We ran hybrid DFT (HSE06) on SnSiS4 [#82] and found that its calculated VBM–CBM gap is 3.35 eV.
We ran DFT-PBE on V3Mn3Sn2 [#187] and found that its calculated VBM–CBM gap is 0.00 eV.
We ran rev-vdW-DF2 on a sheet of Ge2TeSe [Pmc21] (2 layers) (remark: doubtful: the cells may differ in a second way, such as a distortion that only some of them made, so their differences needn't come from the stated change) and found that its calculated VBM–CBM gap is 0.51 eV.
When MoWO6 [#99] is calculated with hybrid DFT (HSE06), the calculated VBM–CBM gap is 1.19 eV.
When a (0001) slab of corundum-type In2O3 [#167] (9.7-Å-thick slab) is calculated with WC, the calculated VBM–CBM gap is 1.45 eV. In experiments on bulk In2O3 (corundum (α), R-3c), the optical gap is 3.7 eV.
We ran DFT-PBE on a (001) slab of Ag2Cd [#71] (18.0-Å-thick slab) and found that its calculated VBM–CBM gap is 0.00 eV.
We ran hybrid DFT (HSE06) on SiO2 [#33] and found that its calculated VBM–CBM gap is 7.37 eV. Experiment gives SiO2 (phase not stated) a band gap of 9.0 eV (300 K).
We ran DFT (r2SCAN) on the (010) surface of Ti2SiGe [C2/m] (3.6 Å film) and found that its calculated VBM–CBM gap is 0.00 eV.
When BiSbSeTe2 [Pm] is calculated with HSE06@PBE, the calculated VBM–CBM gap is 0.45 eV.
We ran PBE0@PBE on LiPd2AsO4 [#129] and found that its calculated VBM–CBM gap is 2.68 eV.
We ran HSE06@PBE on a (110) slab of B3 AlP (11.6-Å-thick slab) and found that its calculated VBM–CBM gap is 1.96 eV. Experiment gives bulk AlP (F-43m) a band gap of 2.45 eV (300 K, indirect).
When a (101) film of CuO (about 10 Å thick) is calculated with DFT-PBE, the calculated VBM–CBM gap is 0.00 eV.
When a (11-20) slab of Li4CdP2 [#166] (6.6-Å-thick slab) is calculated with HSE06@PBE, the calculated VBM–CBM gap is 1.54 eV.
We ran DFT-PBE on the (11-20) surface of SiGe [P3m1] (7.9 Å film, hydrogen-capped) and found that its calculated VBM–CBM gap is 1.22 eV. Measurements on Si0.5Ge0.5 (alloy, amorphous) find an optical gap of 1.43 eV (film, hydrogenated a-Si,Ge:H, about 50 at.% Ge, magnetron sputtered, Tauc plot).
We ran DFT-PBE on ferroelectric LiNbO3 [R3c] and found that its calculated VBM–CBM gap is 3.52 eV. Experimentally, it has an optical gap of 3.68 eV (direct, stoichiometric composition).
When K2FCl [#28] is calculated with DFT-PBE, the calculated VBM–CBM gap is 5.03 eV.
We ran DFT (LDA) on CaLaIn2 [#139] and found that its calculated VBM–CBM gap is 0.00 eV.
We ran RPBE on a (11-20) slab of TaCu [#166] (9.7-Å-thick slab) and found that its calculated VBM–CBM gap is 0.00 eV.
When SrHfO3 [Pnma] is calculated with DFT (LDA), the calculated VBM–CBM gap is 4.13 eV. In experiments on SrHfO3 (Pnma), the band gap is 6.1 eV (film, spectroscopic ellipsometry).
When cubic SrTiO3 [#221] is calculated with GW (G0W0@PBE), the calculated VBM–CBM gap is 3.49 eV. In the lab, SrTiO3 (Pm-3m) shows a band gap of 3.2 eV (powder, photoelectrochemical photocurrent spectrum).
When a (010) slab of GeSiO4 [#9] (8.9-Å-thick slab) is calculated with HSE06@PBE, the calculated VBM–CBM gap is 5.92 eV.
When a (010) slab of Ga2AlPAs2 [#44] (18.0-Å-thick slab) is calculated with HSE06@PBE, the calculated VBM–CBM gap is 1.57 eV.
We ran DFT-PBE on a (100) slab of InAlN2 [#33] (8.6-Å-thick slab) and found that its calculated VBM–CBM gap is 1.02 eV. In experiments on Al0.5In0.5N (alloy, wurtzite, P63mc), the optical gap is 2.56 eV (film, sputtered on sapphire, degenerate n-type 10^20-10^21 cm-3, Burstein-Moss shifted).
We ran DFT (r2SCAN) on the (010) surface of AuCu4Al5 [Cm] (8.2 Å film) and found that its calculated VBM–CBM gap is 0.00 eV.
We ran DFT-PBEsol on a (010) slab of Ga5AsSb4 [#8] (8.5-Å-thick slab) and found that its calculated VBM–CBM gap is 0.60 eV. When bulk GaAs0.2Sb0.8 (alloy, F-43m) is measured, the band gap is 0.68 eV (polycrystal, 300 K, optical).
We ran DFT (r2SCAN) on a (110) slab of V2MnFe [#123] (6.0-Å-thick slab) (remark: doubtful) and found that its calculated VBM–CBM gap is 0.00 eV.
When a (0001) slab of Sc2O3 [#167] (4.8-Å-thick slab) is calculated with DFT (r2SCAN), the calculated VBM–CBM gap is 3.00 eV. In experiments on bulk Sc2O3 (Ia-3), the band gap is 5.9 eV (single crystal).
We ran DFT (r2SCAN) on Ge4SSeTe2 [Cm] and found that its calculated VBM–CBM gap is 0.32 eV.
When a sheet of HfTaSe2Te2 [Pm] (1 layer) is calculated with PBE+D3(BJ), the calculated VBM–CBM gap is 0.00 eV.
We ran DFT-PBE on a (001)-oriented slab of NiSi (~8 Å thick, outermost Ni replaced by Ti) and found that its calculated VBM–CBM gap is 0.00 eV.
When a nanosheet of TiSn3S7Se [#8] (N = 2 layers) is calculated with hybrid DFT (HSE06), the calculated VBM–CBM gap is 1.32 eV.
When ilmenite-type MgSnO3 [#148] is calculated with hybrid DFT (HSE06), the calculated VBM–CBM gap is 4.16 eV. Experimentally, MgSnO3 (phase not stated) has an optical gap of 3.38 eV (film, direct allowed, spray-deposited from 1:1 Mg:Sn solution, annealed at 500 C, Tauc plot).